Computed values

BST 50/50 (P4mm, No. 99), biaxial ε∥ = -1.6%, (001) plane / DFT (PBE) / cell volume per atom: 13 Å3/atom
wurtzite magnesium monoxide, +1.5% shear, axes [11-20] and [1-100] / GW (G₀W₀@PBEsol) / calculated bandgap: 5.7 eV [expt.: unstrained MgO (Fm-3m): band gap = 7.7 eV (approximate)]
HfZrSnS6 (P3m1, No. 156) / PBE+D3(BJ) / formation enthalpy: -1.3 eV atom⁻¹
IrMnO4 (Cmmm, No. 65) / rSCAN (remark: not the ground state; doubtful: it includes the strain energy of another functional's geometry) / formation enthalpy: -1.5 eV atom⁻¹
PbCa2F6 (P-3m1, No. 164) / DFT (PBE) / calculated min. direct gap: 5.032 eV
Y3ScO6 (R3, No. 146), (10-10)-plane biaxial strain: +1%, cell clamped out of plane / DFT (PBEsol) / mean nearest-neighbour distance: 2.170 Å / minimum distance from O to its nearest neighbors: 2.105 Å / distance from oxygen to the furthest atom in its first coordination sphere: 2.358 Å
platinum monosilicide (Fm-3m, No. 225) / DFT (PBEsol) / formation enthalpy: -0.4 eV atom⁻¹ [expt.: PtSi (Pnma): formation enthalpy = -0.62 eV/atom (298.15 K)]
Ca2HfGeO6 (P4/mmm, No. 123) / DFT (PBE) (remark: doubtful) / hole effective mass (harmonic mean over directions): 1.388 m₀
ScIn2GaO6 (R3, No. 146), biaxial ε∥ = -1.2%, (0001) plane / DFT (PBE) (remark: without LO-TO splitting) / maximum zone-center phonon frequency (no LO-TO splitting): 611 1/cm
Ge2SbGaTe5 (P3m1, No. 156), P3m1 ordering, 20% unlike pairs / LDA (VWN) / calculated bandgap: 0.0 eV
GaSc5N6 (Amm2, No. 38) / PET-OMAD-S (machine-learned potential) / cell volume per atom: 13 Å3/atom
IrNi3Si4 (Pm, No. 6) / DFT (PBEsol) / density of states within about 0.2 eV of the Fermi energy: 0.269 states/eV per atom